First-principles data

When orthorhombic potassium aurate (KAuO$_2$) (space group Cmcm, No. 63) is calculated with PET-OMat-S (machine-learned potential), the V/N is 20.6 Å3/atom. Experimentally, KAuO2 (Pmmm) has a volume of 15.75 Å³/atom (diffraction). When tetragonal GdCuMnGe$_2$ (space group I$\bar{4}$m2, No. 119) ((100) plane strained biaxially by -3.6%) is calculated with SevenNet-l3i5 (machine-learned potential) (remark: without LO-TO splitting), the highest Γ-point phonon frequency is 237 cm-1. When tetragonal VAl$_2$W$_3$ (space group P4/mmm, No. 123) is calculated with MACE-MPA-0 (machine-learned potential) (remark: without LO-TO splitting), the highest Γ-point phonon frequency is 317 cm-1. When trigonal RbKZn$_2$P$_2$ (space group P$\bar{3}$m1, No. 164) is calculated with GGA-PBEsol, the direction-averaged hole mass m$_h$ (harmonic mean) is 0.187 m_0, the Voigt–Reuss–Hill shear modulus is 28.82 GPa, the E$_{Hill}$ is 70.09 GPa, the elastic tensor component C$_{11}$ is 119.2 GPa and the elastic tensor component C$_{12}$ is 33.60 GPa. We ran GGA-PBEsol on tetragonal SrCdZnSi$_2$ (space group I$\bar{4}$m2, No. 119) and found that its V/N is 20.2 Å3/atom. When tetragonal Ti$_4$TaCo$_3$ (space group P4/mmm, No. 123) (uniaxial strain ∥ [110]: +1.6%) is calculated with PET-OMat-S (machine-learned potential), the V/N is 14.4 Å3/atom. We ran MACE-MPA-0 (machine-learned potential) on cubic ZrCo$_5$ (space group F$\bar{4}$3m, No. 216) and found that its V/N is 12.8 Å3/atom. We ran LAK on tetragonal Ga$_3$NAs$_2$ (space group I$\bar{4}$m2, No. 119) ((001) biaxial strain, ε$_∥$ = +1.5%, ε$_⊥$ = 0) and found that its computed bandgap energy is 0.18 eV. When triclinic AuSeH (space group P$\bar{1}$, No. 2) is calculated with DFT-LDA, the average DOS within approximately ±0.2 eV of the Fermi level is 0.049 states/eV per atom. We ran optB88-vdW on hexagonal SbCu (space group P6$_3$/mmc, No. 194) and found that its average DOS within approximately ±0.2 eV of the Fermi level is 0.440 states/eV per atom and its Fermi-surface average of v$_F$ is 7.855 10⁵ m/s. We ran r²SCAN+D3(BJ) on hexagonal WNbS$_4$ (space group P$\bar{6}$m2, No. 187) and found that its average DOS within approximately ±0.2 eV of the Fermi level is 0.444 states/eV per atom. When rhombohedral CdHgZn$_5$O$_7$ (space group R3m, No. 160) is calculated with CAM-B3LYP, the V/N is 13.1 Å3/atom. We ran HSE06+D3 on triclinic selenium disulfide (SeS$_2$) (space group P1, No. 1) and found that its frequency of the lowest Γ-point optical mode (negative values denote imaginary frequencies) is 34.58 cm-1. We ran r²SCAN on monoclinic ZnCdGa$_4$O$_8$ (space group C2/m, No. 12) and found that its computed bandgap energy is 1.61 eV. We ran optB88-vdW on monoclinic strontium metavanadate (SrV$_2$O$_6$) (space group C2/m, No. 12) and found that its computed bandgap energy is 2.25 eV. When cubic Cr$_7$Ge (space group Pm$\bar{3}$, No. 200) is calculated with DFT-LDA, the computed bandgap energy is 0.00 eV. We ran HSE on YCuTe2 (space group P3m1) (remark: without LO-TO splitting) and found that its highest Γ-point phonon frequency is 185 cm-1. We ran PET-OMat-S (machine-learned potential) on orthorhombic Ag$_2$PbSe$_2$Te (space group Cmc2$_1$, No. 36) and found that its V/N is 31.5 Å3/atom. When orthorhombic PbCd$_2$S$_3$ (space group Imm2, No. 44) (uniaxial [001] strain of +4.5%, laterally clamped) is calculated with MACE-MPA-0 (machine-learned potential), the strain energy per atom is 8.675 meV atom⁻¹ and the uniaxial stress (tension positive) is 2.114 GPa. We ran GGA-PBEsol on hexagonal In$_2$Ni$_2$Te (space group P$\bar{6}$m2, No. 187) and found that its magnetic moment is 0.06 Bohr magnetons per atom. We ran GGA-PBEsol on BaSrTe2 (space group R3m) and found that its Debye characteristic temperature from elastic data is 181.1 K. When tetragonal Mg$_2$PtRhCu$_4$ (space group I4/mmm, No. 139) is calculated with rMS-RPBEl, the average DOS within approximately ±0.4 eV of the Fermi level is 0.366 states/eV per atom. We ran PBEsol+SOC on tetragonal LaTiPt$_2$Al (space group I$\bar{4}$m2, No. 119) (in the unit cell of SrTiPt$_2$Al) and found that its average DOS within approximately ±0.2 eV of the Fermi level is 1.035 states/eV per atom. We ran SCC-DFTB (tight binding) on fcc silver ((110) biaxial strain, ε$_∥$ = +1.5%, ε$_⊥$ = 0) and found that its computed bandgap energy is 0.00 eV. In experiments on unstrained Ag (Fm-3m), the band gap is 0 eV (a metal, no gap). We ran HSE on cubic MgY$_2$O$_4$ (space group Fd$\bar{3}$m, No. 227) and found that its computed bandgap energy is 5.43 eV. When TiNbMoCo (space group F-43m) is calculated with AM05 (remark: doubtful), the Fermi-surface average of v$_F$ is 3.046 10⁵ m/s. We ran GGA-PBEsol on TaCo2As2 (space group P-3m1) and found that its bulk modulus B$_0$ is 193 GPa. When orthorhombic CdSnAsSb (space group I2$_1$2$_1$2$_1$, No. 24) is calculated with DFT-LDA, the V/N is 29.9 Å3/atom. We ran GGA-PBEsol on monoclinic CdIn$_2$GeSbAs$_3$ (space group Cm, No. 8) (uniaxial strain ∥ [010]: -0.75%) and found that its frequency of the lowest Γ-point optical mode (negative values denote imaginary frequencies) is 40.11 cm-1. We ran vdW-DF3-opt1 on monoclinic KZrAsO$_5$ (space group C2/c, No. 15) and found that its V/N is 14.4 Å3/atom. We ran r²SCAN on Ca2PdCu (space group Fm-3m) and found that its average DOS within approximately ±0.2 eV of the Fermi level is 0.471 states/eV per atom, its Fermi-surface average of v$_F$ is 6.763 10⁵ m/s, its direction-averaged Drude plasma frequency is 5.773 eV and its orientationally averaged ρλ figure of merit is 12.30 10⁻¹⁶ Ω m². We ran r²SCAN on monoclinic Cu$_2$ZnSiO$_4$ (space group C2/m, No. 12) and found that its V/N is 10.3 Å3/atom.